Simulation summary

DFT (LDA) gives ZnGeN2 in #187 (on the lattice of ZnSiN2) a density of states within about 0.2 eV of the Fermi level of 0.267 states/eV per atom and a mean Fermi velocity of 4.556 10⁵ m/s. DFT (r2SCAN) gives Nb3Ga2 in P4/mbm a density of states within about 0.2 eV of the Fermi level of 0.368 states/eV per atom. DFT-PBE gives Ta2Si3C5 in #119 (+0.8% biaxial strain in the (001) plane) a density of states within about 0.2 eV of the Fermi level of 0.420 states/eV per atom. DFT (LDA) gives FeCoNi2 in Cm (remark: doubtful) a density of states within about 0.2 eV of the Fermi level of 1.041 states/eV per atom and a spin polarisation near the Fermi level of -48.73 %. PBE+D3(BJ) gives InGaAsSb in #160 (-1% biaxial strain in the (0001) plane) a density of states within about 0.2 eV of the Fermi level of 0.098 states/eV per atom. WC gives Ni3In2PBr in #160 (+2% biaxial strain in the (0001) plane) a density of states within about 0.2 eV of the Fermi level of 0.451 states/eV per atom. PBE+D3(BJ) gives TaWS4 in #187 (+3% biaxial strain in the (0001) plane) a density of states within about 0.2 eV of the Fermi level of 0.406 states/eV per atom, an energy relative to the unstrained cell of 26.83 meV/atom and a mean in-plane stress, positive in tension of 7.655 GPa. SCAN predicts that BaMn2Bi2 in #139 (on the lattice of BaMn2Sb2) has a density of states within about 0.2 eV of the Fermi level of 0.748 states/eV per atom, a spin polarisation near the Fermi level of -44.56 % and a largest spin moment on one atom of 3.904 μB. As measured, unstrained BaMn2Bi2 (ThCr2Si2-type, I4/mmm) has an ordered moment of 3.83 μB (single crystal, for Mn, 4 K, single-crystal neutron diffraction). WC predicts that hcp Cd (at 8 GPa) has a density of states within about 0.2 eV of the Fermi level of 0.186 states/eV per atom, a mean Fermi velocity of 15.04 10⁵ m/s, a Drude plasma energy (mean over directions) of 8.264 eV, a Drude plasma energy (in the basal plane) of 7.587 eV, a Drude plasma energy (along c) of 9.473 eV and a resistivity times mean free path, ρλ (mean over directions) of 11.72 10⁻¹⁶ Ω m². DFT-PBE predicts that Heusler MnNi2Ge in Fm-3m (+3% uniaxial strain along [001], other dimensions held) has a density of states within about 0.2 eV of the Fermi level of 0.672 states/eV per atom, a mean Fermi velocity of 3.996 10⁵ m/s, a spin polarisation near the Fermi level of -24.62 % and a largest spin moment on one atom of 3.329 μB. LDA (VWN) gives Sr2CeWS6 in #123 (at 8 GPa) (remark: doubtful) a density of states within about 0.2 eV of the Fermi level of 0.379 states/eV per atom and a largest spin moment on one atom of 0.000 μB. rSCAN gives HgZnTe2 in R-3m (on the lattice of CdZnTe2) a density of states within about 0.2 eV of the Fermi level of 0.558 states/eV per atom and a mean Fermi velocity of 6.023 10⁵ m/s. TPSS predicts that B11 TiAg in #129 (+1.5% uniaxial strain along [100], other dimensions held) has a density of states within about 0.2 eV of the Fermi level of 0.451 states/eV per atom, a mean Fermi velocity of 4.133 10⁵ m/s, an energy relative to the unstrained cell of 2.168 meV/atom and a uniaxial stress, positive in tension of 3.080 GPa. r2SCAN+rVV10 gives Sn2CSi in #11 a density of states within about 0.2 eV of the Fermi level of 0.067 states/eV per atom. r2SCAN+rVV10 predicts that TaSTe in P-6m2 has a density of states within about 0.2 eV of the Fermi level of 1.007 states/eV per atom. vdW-DF-cx gives Ru2Pt in #164 a density of states within about 0.2 eV of the Fermi level of 1.059 states/eV per atom and a mean Fermi velocity of 5.118 10⁵ m/s. DFT (r2SCAN) predicts that Zr2CSi in #166 has a density of states within about 0.2 eV of the Fermi level of 0.321 states/eV per atom and a mean Fermi velocity of 6.228 10⁵ m/s. DFT-PBE gives BaGa5 in #191 a density of states within about 0.2 eV of the Fermi level of 0.497 states/eV per atom. DFT-PBEsol predicts that MnFe2Pt3 in #123 has a density of states within about 0.2 eV of the Fermi level of 0.660 states/eV per atom, a spin polarisation near the Fermi level of -38.21 % and a largest spin moment on one atom of 4.010 μB. DFT-PBE predicts that VO2 in Fm-3m (at 6 GPa) has a density of states within about 0.2 eV of the Fermi level of 0.662 states/eV per atom, a mean Fermi velocity of 1.444 10⁵ m/s, a spin polarisation near the Fermi level of 100 % and a largest spin moment on one atom of 1.114 μB. LAK predicts that NaLiMn2Se4 in #6 has a density of states within about 0.2 eV of the Fermi level of 0.355 states/eV per atom, a spin polarisation near the Fermi level of 100 % and a largest spin moment on one atom of 4.216 μB. revPBE predicts that WNb2CrN4 in #164 (remark: not the ground state) has a density of states within about 0.2 eV of the Fermi level of 0.362 states/eV per atom, a spin polarisation near the Fermi level of 4.60 % and a largest spin moment on one atom of 1.162 μB. DFT (LDA) predicts that LiCd in #227 (on the lattice of LiAl) has a density of states within about 0.2 eV of the Fermi level of 0.285 states/eV per atom and a mean Fermi velocity of 11.24 10⁵ m/s. WC predicts that a two-dimensional (2D) nanosheet of NbSn3S8 has a density of states within about 0.2 eV of the Fermi level of 0.356 states/eV per atom.